First-principles data

PBEsol gives CuLiS4Sc2 (space group I-42m) a lowest ω_opt(Γ) (< 0 if imaginary) of 74.45 cm⁻¹, a mean high-frequency relative permittivity of 6.575 and a directionally averaged long-wavelength refractive index of 2.564.
r²SCAN+SOC predicts that AlInNa2S2Se2 (space group C2) has a conduction-band effective mass of 0.30 m_e.
PET-MAD-S 1.6 (machine-learned potential) gives CNbW (space group P4/nmm) a B0 of 276 GPa.
r2SCAN gives CTeZr2 (space group P63/mmc) (on the lattice of Zr2BTe) a resistivity ρ at 300 K of 27.2 μΩ-cm.
r2SCAN predicts that AsPTa2 (space group Pmc21) (on the lattice of Mo2AsP) has a total EPC strength λ of 0.257 and an electron mean free path λ (300 K) of 8.352 nm.
PBEsol gives Rb2KTeH (space group P4/mmm) (+1% uniaxial strain along [100]) an E(ε) − E(0) of 0.327 meV atom⁻¹ and an axial stress under uniaxial loading (tensile positive) of 0.319 GPa.
HSE06 gives Al2GaV3Zn6 (space group C2/m) a theoretical band-gap energy of 0.00 eV.
r2SCAN predicts that Pt5CdP (space group P4/mmm) (remark: without LO-TO splitting) has a highest optical phonon frequency at Γ of 324 cm⁻¹.
PBEsol predicts that Ba2O5Sc2 (space group P4/mmm) has a theoretical band-gap energy of 1.58 eV.
r2SCAN predicts that half-Heusler AsCoZr (-1.2% biaxial strain in the (001) plane) has an E(ε) − E(0) of 5.126 meV atom⁻¹ and an average in-plane stress (σxx + σyy)/2 (tensile > 0) of -4.183 GPa.
HSE06 predicts that Ag3FH2 (space group I4/mmm) has a conduction-band effective mass of 0.32 m_e.
r²SCAN+rVV10+SOC predicts that Hf3SSe9Ti2 (space group P3m1) has an enthalpy of formation of -1.47 eV per atom.
r2SCAN gives Co4P4Se3S (space group R3) a crystal density of 6.133 g/cm^3, a mean nearest-neighbour (NN) spacing of 2.249 Å, a unit cell dimension a of 7.828 Å, a lattice parameter c of 9.622 Å, a mean bond length at the Se site for 4-fold coordination of 2.347 Å and a mean bond length at the S site for 4-fold coordination of 2.296 Å.
HSE06+D3(BJ) gives Sr2AsPS6 (space group R3) a lowest ω_opt(Γ) (< 0 if imaginary) of 56.91 cm⁻¹.
PET-OMat-S+D3(BJ) (machine-learned potential) predicts that HfO3Pb (space group R3m) (-0.75% biaxial strain in the (0001) plane) has an average volume per atom of 14.2 Å3/atom. When unstrained HfO3Pb (Pbam) is measured, the volume is 14.10 Å³/atom (100 K, diffraction).
revTPSS gives Al2Cu3Ta (space group P4/mmm) an enthalpy of formation of -0.14 eV per atom.